First-principles data

With r2SCAN+U, we obtain for V15Na8O27 in Cm a calculated band gap E_g of 0.00 eV. Calculations on RuCoSe4 in P2_1/c with r2SCAN yield a calculated band gap E_g of 0.00 eV. With PBE, we obtain for VReB2 in P21/c a calculated band gap E_g of 0.00 eV. Calculations on MnTh in Pm-3m with r2SCAN yield a calculated band gap E_g of 0.00 eV. With r2SCAN, we obtain for CdTe2 in Pa-3 a calculated band gap E_g of 0.73 eV. Measurements on CdTe2 (Pa-3) find a band gap of 1.08 eV (film, indirect gap). With HSE06, we obtain for Al2Mg2SrN4 in Cm a calculated band gap E_g of 3.70 eV. With r2SCAN+U, we obtain for NiCuLiF5 in C2/c a calculated band gap E_g of 1.82 eV. With r2SCAN, we obtain for MgAg2In in Fm-3m a calculated band gap E_g of 0.00 eV. Calculations on TiIn2Br6 in P-3 with r2SCAN+rVV10 yield a calculated band gap E_g of 1.03 eV. With r2SCAN, we obtain for Hf5Si3C in P6_3/mcm a calculated band gap E_g of 0.00 eV. With r2SCAN+D4, we obtain for WO3 in I23 a calculated band gap E_g of 2.13 eV. As measured, WO3 (P21/c) has a band gap of 2.7 eV (n-type). With HSE06, we obtain for CdMg3S4 in R-3m a calculated band gap E_g of 2.88 eV. Calculations on IrSrNaH6 in F-43m with r2SCAN yield a calculated band gap E_g of 3.75 eV. With r2SCAN, we obtain for ScLuO3 in Pnma a calculated band gap E_g of 5.18 eV. With HSE06, we obtain for Sc2SrF8 in C2/m a calculated band gap E_g of 8.10 eV. With HSE06, we obtain for Li3La2Bi3 in R-3m a calculated band gap E_g of 0.00 eV. Calculations on Li3Co2VO6 in C2 with r2SCAN+U yield a calculated band gap E_g of 1.05 eV. Calculations on TiNa2Se3 in C2/m with HSE06+D3 yield a calculated band gap E_g of 1.47 eV. Calculations on LiPO3 in P4122 with DD-r2SCANH yield a calculated band gap E_g of 10.35 eV. Calculations on Ni4Sc4Si7 in I4/mmm with r2SCAN yield a calculated band gap E_g of 0.00 eV. Calculations on TcNpB4 in Pbam with r2SCAN yield a calculated band gap E_g of 0.00 eV. Calculations on Na3BO3 in Cmc2_1 with QSGW yield a calculated band gap E_g of 8.67 eV. Calculations on TlLiTeCl6 in P312 (start: HSE06) with GW (G₀W₀@HSE06) yield a calculated band gap E_g of 4.30 eV. Calculations on MnVF8 in C2/m with r2SCAN+U yield a calculated band gap E_g of 1.20 eV. With HSE06, we obtain for LiB2O3 in P-1 a calculated band gap E_g of 3.87 eV. With r2SCAN, we obtain for TcTa2B2 in P4/mbm a calculated band gap E_g of 0.00 eV. Calculations on WCr2MnB4 in Imm2 (no spin) with PBE yield a calculated band gap E_g of 0.00 eV. Calculations on Hf2ThTe6 in R-3 with r2SCAN+rVV10 yield a calculated band gap E_g of 0.65 eV. Calculations on Cd3Sr2I10 in C2/m with HSE06+D3 yield a calculated band gap E_g of 3.42 eV. Calculations on TiYLiO4 in P4/nmm with HSE06 yield a calculated band gap E_g of 3.98 eV. Calculations on BiHfTaS6 in R3 (start: r²SCAN) with GW (G₀W₀@r2SCAN) yield a calculated band gap E_g of 2.11 eV. Calculations on AlTlTe2 in C2/m with HSE06 yield a calculated band gap E_g of 1.18 eV.